First-principles data

When RuSn2 (I4/mcm) is measured, the volume is 19.37 Å³/atom (diffraction). With PET-OMat-S (machine-learned potential), we obtain for RuSn2 (I4/mcm) a cell volume per atom of 20.1 Å³ per atom.